DFT results

When Suzuki-type Li6CoCl8 is calculated with r²SCAN+U, the calculated direct band gap is 3.32 eV. When α-PbF2 in Pnma is calculated with r²SCANh, the volume per atom is 15.9 Å³/atom. When it is measured, the volume is 15.91 Å³/atom (diffraction). When Ca(N3)2 in P-1 is calculated with r2SCAN, the calculated band gap Eg is 3.78 eV. When Lu2Rh6B in Fm-3m is calculated with r2SCAN, the volume per atom is 14.7 Å³/atom. We ran r²SCAN+rVV10 on AgPbOBr in P4/nmm and found that its density ρ is 6.46 g/cm^3, its energy relative to competing phases is 85 meV per atom and its cohesive energy is 3.43 eV per atom. When Ca3EuO4 (calcium europium oxide) in P4/mmm is calculated with r2SCAN, the net spin moment is 0.88 Bohr magnetons per atom. We ran r2SCAN on IrOs2O6 (iridium osmium oxide) in P21/c and found that its E_f is -0.99 eV per atom. When NiCoMn2O6 (nickel cobalt manganese oxide) in R3 is calculated with r²SCAN+U, the calculated direct band gap is 1.85 eV. We ran PBEsol on CoMnSe2 in I-42d and found that its density ρ is 5.55 g/cm^3 and its DOS at the Fermi level is 0.47 per eV per atom. We ran r2SCAN on Sr4NiCo2O9 (strontium nickel cobalt oxide) in Cm and found that its net spin moment is 0.00 Bohr magnetons per atom. When TmCuP2Se6 in P31c is calculated with PBE, the density ρ is 4.46 g/cm^3 and the energy relative to competing phases is 0 meV per atom. When TmOBr in P4/nmm is calculated with r2SCAN, the density ρ is 7.19 g/cm^3 and the energy relative to competing phases is -75 meV per atom. We ran r2SCAN on NiV3S6 in C2/m and found that its density ρ is 4.01 g/cm^3, its energy relative to competing phases is 42 meV per atom, its cohesive energy is 4.64 eV per atom and its DOS at the Fermi level is 0.35 per eV per atom. We ran PBE on Tl3Ag5Se4 in Pm and found that its E_f is -0.18 eV per atom. We ran HSE06 on TlLa2Cl7 in P1 and found that its calculated band gap Eg is 5.59 eV. When the Sc-Co-Pd compound ScCo4Pd in P-6m2 is calculated with r2SCAN, the E_f is -0.10 eV per atom. When the Gd-Pd-Pt-Hg compound Gd2Pd4PtHg in P4/mmm is calculated with r2SCAN, the calculated band gap Eg is 0.00 eV. When Cs2KSi2O3(OH)5 in Cm is calculated with r2SCAN, the net spin moment is 0.00 Bohr magnetons per atom. When LiBOF2 in C2221 is calculated with rev-vdW-DF2, the calculated band gap Eg is 7.49 eV. We ran r²SCAN+U on NaFeF4 (sodium iron fluoride) in R-3 and found that its calculated direct band gap is 3.74 eV. We ran r²SCAN+U on Cu3V2F12 (copper vanadium fluoride) in P-1 and found that its volume per atom is 11.7 Å³/atom. We ran r2SCAN on GdHTe in P63/mmc and found that its volume per atom is 20.2 Å³/atom. When the La-Ni-Sn compound La4Ni7Sn8 in P-42m is calculated with r2SCAN, the calculated band gap Eg is 0.00 eV. We ran optB86b-vdW on YBiTe3 in R3m and found that its volume per atom is 34.0 Å³/atom. When (NH4)2(Br3)Br in P2221 is calculated with r²SCAN+rVV10, the net spin moment is 0.00 Bohr magnetons per atom. We ran r2SCAN on Sr3CaV4O12 in I4/mmm (remark: the magnetic order is undecided) and found that its net spin moment is 0.00 Bohr magnetons per atom. We ran r2SCAN on V2CrIr4Zn in P4/mmm and found that its density ρ is 15.00 g/cm^3, its energy relative to competing phases is 17 meV per atom, its cohesive energy is 5.78 eV per atom and its DOS at the Fermi level is 0.49 per eV per atom. When MnTcSb2O6 in R3 is calculated with r2SCAN, the E_f is -1.56 eV per atom. When RaWO4 (radium tungsten oxide) in P4/nbm (non-spin-polarized) is calculated with r2SCAN, the E_f is -2.78 eV per atom. We ran r2SCAN on K5Ni2O6 (potassium nickel oxide) in Cm and found that its net spin moment is 0.00 Bohr magnetons per atom. We ran r2SCAN on NaLuSe2 in R-3m and found that its calculated band gap Eg is 2.30 eV. We ran PBE on Mg2PN3 in Cmc21 and found that its E_f is -0.91 eV per atom.